Formula; Space group; Case; Method; Remark; Result; observed
Rb2LiAlCl6; Fm-3m; -; MACE-MPA-0 (machine-learned potential); -; "longitudinal sound velocity v_l (polycrystalline) 3.829 km/s; polycrystalline shear wave velocity 2.074 km/s; Debye temperature derived from elastic moduli 235.7 K"; -
BaScGa; P4/nmm; -; PBEsol; -; mean atomic volume 29.4 Å^3/atom; -
Ba2Cu3AgO4; C2/m; at 1.5 GPa; PET-OMat-S (machine-learned potential); without LO-TO splitting; highest-frequency Γ mode without LO–TO splitting 608 1/cm; -
ZnCN2; R-3m; -1.6% (11-20) biaxial strain; vdW-DF-cx; -; "strain energy E_s 5.129 meV/atom; mean in-plane stress σ_∥ (positive = tensile) -4.821 GPa"; -
GaAl3N2As2; Cm; -; LDA; -; DOS within ~0.2 eV of E_F 0.047 states/eV per atom; -
SiBr2Cl; C2/m; at 1 GPa; HSE06+D3; without LO-TO splitting; highest-frequency Γ mode without LO–TO splitting 601 1/cm; -
chalcopyrite LiInS2; -; -; QSGW; -; calculated direct gap E_g,dir 4.212 eV; LiInS2 (orthorhombic wurtzite-type (beta-NaFeO2 type), Pna21): band gap = 3.57 eV (single crystal, 300 K, optical absorption edge)
TlCl2Br; Cm; at 1.5 GPa; B1WC; -; calculated direct gap E_g,dir 2.949 eV; -
HfZrRh4; F-43m; -; MACE-MPA-0 (machine-learned potential); without LO-TO splitting; highest-frequency Γ mode without LO–TO splitting 313 1/cm; -
Sr6Al4As5P3; P1; -; MACE-MPA-0 (machine-learned potential); -; enthalpy of formation -0.98 eV per atom; -
Cd4HgSSe4; R3m; +1.6% (0001) biaxial strain; r²SCAN+D4+SOC; -; calculated energy gap 0.42 eV; -
MnPtO3; R-3; -; B3PW91; -; "calculated direct gap E_g,dir 3.301 eV; maximum atom-resolved spin moment 4.520 μB"; -
Mo4ZnC2P; P-6m2; -; MACE-MPA-0 (machine-learned potential); -; enthalpy of formation -0.20 eV per atom; -
Al3NPAs; P3m1; -; HSE06; -; enthalpy of formation -0.59 eV per atom; -
Mg2CdZn3Te6; P3m1; -; r2SCAN; -; enthalpy of formation -0.71 eV per atom; -
HfZr2Se3Te3; P3m1; at 1.5 GPa; r²SCAN+D3(BJ); -; ΔV/V_0 -4.524 %; -
Gd2MnFe2; Immm; at 2.5 GPa; PBEsol; -; "DOS within ~0.2 eV of E_F 1.081 states/eV per atom; near-E_F spin polarization 1.57 %; maximum atom-resolved spin moment 7.099 μB"; -
Rb2NaInI4; P2/m; +0.75% (100) biaxial strain; PBEsol; without LO-TO splitting; highest-frequency Γ mode without LO–TO splitting 114 1/cm; -
Fr2Na3ICl4; Cm; -; PBEsol; -; "maximum zone-centre vibrational frequency of the computational cell 218.3 1/cm; ΔE_mix vs. C2/m Fr2Na3I5 and C2/m Fr2Na3Cl5 17.65 meV/atom"; -
Pb2Si2CGe3; Cm; -; r2SCAN; -; "DOS within ~0.4 eV of E_F 0.133 states/eV per atom; maximum zone-centre vibrational frequency of the computational cell 682.0 1/cm"; -
BaIn2Se2Te2; Cccm; -; PBEsol; -; "polycrystalline shear wave velocity 1.463 km/s; Debye temperature derived from elastic moduli 150.0 K"; -
Ga2Al2As3Sb; Cmm2; -; MACE-MPA-0 (machine-learned potential); -; lowest optical phonon frequency at Γ (imaginary shown as negative) 68.68 1/cm; -
CaIn4Bi2; C2/m; -; PBEsol; -; "DOS within ~0.2 eV of E_F 0.486 states/eV per atom; G_Hill 11.29 GPa; VRH Young's modulus 31.19 GPa; VRH Poisson's ratio 0.381; longitudinal sound velocity v_l (polycrystalline) 2.717 km/s; polycrystalline shear wave velocity 1.190 km/s"; -
LaAlS2; P21/m; -; PBEsol; -; calculated energy gap 0.60 eV; -